DFT results

HSE run on BaCoNiP2 in I-4m2 finished: average volume per atom = 18.1 Å³/atom
HSE run on Hf3ZrC in Pm-3m finished: average volume per atom = 19.2 Å³/atom
GFN1-xTB (tight binding) run on Sn5Si2C in P3m1, at 8 GPa finished: average volume per atom = 22.3 Å³/atom
PET-OMAD-S (machine-learned potential) run on LaZnSi in P-6m2, +3% biaxial strain in the (0001) plane finished: average volume per atom = 22.2 Å³/atom
OFR2 run on YCoC2 in Amm2 finished: average volume per atom = 11.8 Å³/atom
BLYP run on Ni2In-type BaF2 finished: average volume per atom = 18.4 Å³/atom [experimental value: BaF2 (Fm-3m): volume = 19.86 Å³/atom (diffraction)]
r²SCAN run on Al6As5Sb in P3m1, +1.5% biaxial strain in the (0001) plane finished: average volume per atom = 24.5 Å³/atom
GFN1-xTB (tight binding) run on wurtzite InP in P6_3mc, +0.75% uniaxial strain along [1-100] finished: average volume per atom = 26.8 Å³/atom [experimental value: unstrained InP (F-43m): volume = 25.41 Å³/atom (diffraction)]